First-principles data

compound & symmetry & system & method & computed E$_{g}$ (direct) [eV] & experiment \\
\hline
Zn$_{2}$VN$_{3}$ & Cmc2$_{1}$ & - & HSE & 2.530 & Zn2VN3 (alloy, P63mc): band gap = 2.15 eV (film, optical transmittance edge) \\
Sr$_{2}$AsCl & R$\bar{3}$m & (0001)-plane biaxial strain: +2% & r2SCANh & 2.238 & - \\
ordered In$_{0.2}$Al$_{0.8}$Sb & I$\bar{4}$ & - & r²SCAN & 1.594 & - \\
Hg2InAlBr4 & P1 & on the lattice of Hg2InAlCl4 & HSE & 1.235 & - \\
LaYMo$_{2}$N$_{6}$ & Pm & under uniaxial strain of +2.4% in the [001] direction, other dimensions fixed & M06-HF & 7.829 & - \\
NaLuPo$_{2}$ & R$\bar{3}$m & - & r²SCAN & 2.070 & - \\
ReO3-type tungsten trioxide & - & (111)-plane biaxial strain: +3.6% & DD-PBE0 & 2.225 & unstrained WO3 (P21/c): smallest direct gap = 3.5 eV (direct optical gap, photoelectrochemical) \\
MoN$_{2}$ (molybdenum dinitride) & P6$_{3}$/mmc & uniaxially strained by -2.4% along [11$\bar{2}$0] & GGA-PBEsol & 1.411 & - \\
TiGeO$_{4}$ & I$\bar{4}$m2 & - & mBEEF & 3.127 & - \\
Tl$_{2}$Pb$_{2}$S$_{3}$ & C2/m & - & vdW-DF-cx & 0.860 & - \\
Ca$_{2}$LaNbO$_{6}$ & R3 & (0001)-plane biaxial strain: -1% & HSE & 5.418 & - \\
Li$_{3}$Sb (lithium antimonide) & Pm$\bar{3}$n & - & HSE & 0.894 & Li3Sb (Fm-3m): smallest direct gap = 3.1 eV (film, optical) \\
Mg6GeO8 & Fm-3m & -4.5% biaxial strain in the (001) plane, other dimensions held & r2SCAN0 & 7.985 & - \\
SnTi$_{2}$S$_{6}$ & C2/m & - & HLE17 & 0.862 & - \\
ordered Mg$_{0.5}$Cd$_{0.5}$Te & R3m & - & revM06 & 3.639 & - \\
SrRhO$_{6}$I & P312 & - & PBEsol+U & 1.555 & - \\